Calculated properties

ZrSiC2 in R3m, at p = 5 GPa
functional: PET-MAD-S 1.6+D3(BJ) (machine-learned potential)
average volume per atom: 12.9 Å³/atom

dicalcium nitride in R-3m
functional: DFT (PBEsol)
average volume per atom: 23.2 Å³/atom
experiment: volume 24.02 Å³/atom (298 K, diffraction)

molybdenum phosphide in P-6m2
functional: SevenNet-0 (machine-learned potential)
average volume per atom: 14.6 Å³/atom
experiment: volume 14.35 Å³/atom (diffraction)

Ga2BaH2 in P-3m1
functional: DFT (PBE)
average volume per atom: 18.0 Å³/atom
experiment: volume 17.40 Å³/atom (diffraction)

fluorite CdF2 in Fm-3m, +2.4% biaxial strain in the (001) plane
functional: r2SCAN meta-GGA
average volume per atom: 13.5 Å³/atom
experiment: unstrained CdF2 (Fm-3m): volume 13.03 Å³/atom (diffraction)

hexagonal vanadium diboride, uniaxial strain ∥ [11-20]: +1.5%
functional: r2SCAN meta-GGA
average volume per atom: 7.8 Å³/atom
experiment: unstrained VB2 (P6/mmm): volume 7.93 Å³/atom (295 K, diffraction)

wurtzite boron phosphide, at p = 16 GPa
functional: DFT (PBEsol)
average volume per atom: 10.6 Å³/atom
experiment: BP (F-43m) at ambient pressure: volume 11.77 Å³/atom (diffraction)

2H-tin(IV) sulfide
functional: PBE+D3
average volume per atom: 23.3 Å³/atom

rock salt strontium selenide
functional: PET-OMat-S (machine-learned potential)
average volume per atom: 31.3 Å³/atom
experiment: volume 30.23 Å³/atom (diffraction)

tetragonal tin monophosphide
functional: r2SCAN meta-GGA
average volume per atom: 22.4 Å³/atom

Au2Pb in Fd-3m
functional: r2SCAN meta-GGA
average volume per atom: 21.7 Å³/atom
experiment: volume 20.75 Å³/atom (diffraction)

AlRu2Nb in P4/mmm
functional: DFT (PBE)
average volume per atom: 14.7 Å³/atom
experiment: AlRu2Nb (Fm-3m): volume 14.43 Å³/atom (diffraction)

fluorite-type LaH2 in Fm-3m
functional: DFT-LDA
average volume per atom: 14.3 Å³/atom
experiment: volume 15.17 Å³/atom (diffraction)

L10 PtPd in P4/mmm
functional: EAM (force field)
average volume per atom: 14.7 Å³/atom

Na8S3O in Pm-3m
functional: DFT (PBEsol)
average volume per atom: 20.7 Å³/atom

potassium cesium antimonide in Fm-3m, at p = 3 GPa
functional: PET-OMat-S+D3(BJ) (machine-learned potential)
average volume per atom: 33.9 Å³/atom

titanium in P6/mmm, at p = 12 GPa
functional: DFT (PBEsol)
average volume per atom: 15.1 Å³/atom
experiment: Ti (P63/mmc) at ambient pressure: volume 17.66 Å³/atom (diffraction)

boron nitride in F-43m, +1% equibiaxial strain in (111)
functional: PW91
average volume per atom: 6.0 Å³/atom
experiment: unstrained BN (F-43m): volume 5.91 Å³/atom (diffraction)

tantalum metal in Im-3m, at p = 16 GPa
functional: DFT (PBEsol)
average volume per atom: 16.5 Å³/atom
experiment: Ta (Im-3m) at ambient pressure: volume 18.06 Å³/atom (diffraction)

wurtzite cadmium selenide, at p = 4 GPa
functional: bond-order (force field)
average volume per atom: 26.0 Å³/atom
experiment: CdSe (P63mc) at ambient pressure: volume 28.05 Å³/atom (diffraction)

B1 titanium monocarbide
functional: DFT (PBEsol)
average volume per atom: 9.9 Å³/atom
experiment: volume 10.13 Å³/atom (diffraction)

B2 cobalt aluminide
functional: DFT-LDA
average volume per atom: 10.9 Å³/atom

TaNaN2 in R-3m, -0.8% equibiaxial strain in (11-20)
functional: DFT (PBEsol)
average volume per atom: 11.6 Å³/atom

tetragonal PbTiO3 in P4mm, -1% biaxial strain in the (001) plane
functional: LAK
average volume per atom: 13.9 Å³/atom
experiment: unstrained PbTiO3 (P4mm): volume 12.62 Å³/atom (298 K, diffraction)

NaI in Fm-3m
functional: PBEsol+D3
average volume per atom: 31.4 Å³/atom
experiment: volume 33.90 Å³/atom (diffraction)

Al2GaInP4 in I-42m
functional: DFT-LDA
average volume per atom: 21.0 Å³/atom

ordered Cd0.5Hg0.5Te in P-4m2
functional: Stillinger-Weber (force field)
average volume per atom: 33.8 Å³/atom

ordered Hf0.25Ti0.75N in Cmmm
functional: GFN1-xTB (tight binding)
average volume per atom: 9.3 Å³/atom

rock-salt PbSe in Fm-3m
functional: r2SCAN meta-GGA
average volume per atom: 29.5 Å³/atom
experiment: volume 28.67 Å³/atom (298 K, diffraction)

Cd2Ca in P6/mmm
functional: MACE-MPA-0 (machine-learned potential)
average volume per atom: 26.8 Å³/atom

B1 sodium fluoride
functional: PET-OMAD-S (machine-learned potential)
average volume per atom: 12.6 Å³/atom
experiment: volume 12.44 Å³/atom (303 K, diffraction)

6H-silicon carbide in P6_3mc, uniaxial strain ∥ [0001]: +0.8%
functional: MEAM (force field)
average volume per atom: 10.4 Å³/atom
experiment: unstrained SiC (6-layer polytype, P63mc): volume 10.36 Å³/atom (diffraction)